Q: What does GGA-PBEsol give for PbTi$_2$NbO$_6$ (P4/mmm, tetragonal)?
A: The enthalpy of formation is -2.07 eV per atom.

Q: What does GGA-PBEsol give for FePt$_2$Ni$_9$ (P4/mmm, tetragonal)?
A: The electronic DOS in a window of about ±0.4 eV centered on the Fermi energy is 1.262 states/eV per atom, the degree of spin polarisation around E$_F$ is -50.26 % and the largest local spin magnetic moment μ$_{spin}$ is 2.823 Bohr magnetons.

Task: estimate the DFT-LDA result for Nb2SSe3 (P3m1) (remark: doubtful: it includes the strain energy of another functional's geometry).
Answer: enthalpy of formation -0.98 eV per atom

Task: estimate the PET-MAD-S 1.6 (machine-learned potential) result for CuGaSe2 (P4/mmm) (-3% uniaxial strain along [001]).
Answer: volume per atom 18.0 Å³/atom
When unstrained CuGaSe2 (I-42d) is measured, the volume is 21.76 Å³/atom (293 K, diffraction).

Task: estimate the PBE+D3(BJ) result for InB5N4P2 (P3m1).
Answer: calculated band gap 0.00 eV

Q: What does r²SCAN give for ZrMoCN (R3m, rhombohedral)?
A: The enthalpy of formation is -0.87 eV per atom.

Task: estimate the rVV10 result for tungsten (W) (Im$\bar{3}$m, cubic).
Answer: volume per atom 16.5 Å³/atom
In experiments on it, the volume is 15.85 Å³/atom (298 K, diffraction).

Task: estimate the GFN1-xTB (tight binding) result for ordered Si$_{0.5}$Ge$_{0.25}$Sn$_{0.25}$ (P3m1, trigonal) (+2.4% (11$\bar{2}$0) biaxial strain).
Answer: volume per atom 25.4 Å³/atom

Q: What does GGA-PBE give for SnGeSi$_2$O$_8$ (Immm, orthorhombic) (+4.5% shear deformation between [001] and [100])?
A: The hole conductivity effective mass (directional harmonic mean) is 1.350 mₑ, the strain energy is 5.658 meV/atom and the shear stress component is 4.150 GPa.

Q: What does PBE+U give for Ag$_3$CoF$_6$ (R$\bar{3}$, rhombohedral)?
A: The largest local spin magnetic moment μ$_{spin}$ is 3.200 Bohr magnetons.

Q: What does HSE06@PBE give for CsCl-type cesium auride?
A: The calculated lowest direct bandgap is 1.794 eV.

Q: What does r2SCAN+D4 give for MgSr$_2$TeO$_6$ (P4/mmm, tetragonal) (at a pressure of 2 GPa)?
A: The volume per atom is 12.6 Å³/atom.

Task: estimate the Stillinger-Weber (force field) result for Hg$_3$SeTe$_2$ (P3m1, trigonal) (uniaxially strained by -3.6% along [0001]).
Answer: strain energy 6.411 meV/atom and uniaxial tensile stress (negative in compression) -1.750 GPa

Q: What does rSCAN give for TaNb$_2$CN$_2$ (P$\bar{6}$m2, hexagonal)?
A: The electronic DOS in a window of about ±0.2 eV centered on the Fermi energy is 0.388 states/eV per atom.

Q: What does GGA-PBE give for antifluorite lithium oxide (+2% (111) biaxial strain)?
A: The strain energy is 3.344 meV/atom and the mean in-plane stress σ$_∥$ (positive = tensile) is 3.047 GPa.

Q: What does PET-OMAD-S (machine-learned potential) give for Nb$_3$Au (Pm$\bar{3}$n, cubic) (uniaxially strained by +1.5% along [110])?
A: The volume per atom is 17.4 Å³/atom.
Measurements on unstrained Nb3Au (Pm-3n) find a volume of 17.66 Å³/atom (diffraction).

Q: What does TPSS give for CoNi$_2$Si$_6$ (P$\bar{3}$m1, trigonal) (-1.5% (0001) biaxial strain)?
A: The electronic DOS in a window of about ±0.2 eV centered on the Fermi energy is 0.181 states/eV per atom.

Task: estimate the GGA-PBE result for tin monosulfide (SnS) (P6$_3$mc, hexagonal).
Answer: electronic DOS in a window of about ±0.2 eV centered on the Fermi energy 0.078 states/eV per atom

Q: What does r²SCAN give for Hf2Au (I4/mmm) (+4.5% biaxial strain in the (001) plane)?
A: The electronic DOS in a window of about ±0.2 eV centered on the Fermi energy is 0.600 states/eV per atom, the avg. Fermi velocity v$_F$ is 3.719 10⁵ m/s, the strain energy is 37.52 meV/atom and the mean in-plane stress σ$_∥$ (positive = tensile) is 6.000 GPa.

Task: estimate the LAK result for MgZn5S6 (R3).
Answer: calculated lowest direct bandgap 3.485 eV

Q: What does GFN1-xTB (tight binding) give for Ga$_3$Al$_3$P$_2$As$_4$ (P3m1, trigonal) (+2.25% shear deformation between [1$\bar{1}$00] and [0001])?
A: The strain energy is 0.909 meV/atom and the shear stress component is 0.577 GPa.

Q: What does GGA-PBEsol give for CdVN2 (R-3m)?
A: The total magnetic moment per atom is 0.23 Bohr magnetons per atom.

Task: estimate the MACE-MPA-0 (machine-learned potential) result for NbW$_2$ (Fmmm, orthorhombic) (+0.8% (001) biaxial strain).
Answer: volume per atom 16.8 Å³/atom

Task: estimate the HSE result for HfSi$_2$O$_6$ (C222, orthorhombic).
Answer: calculated band gap 6.57 eV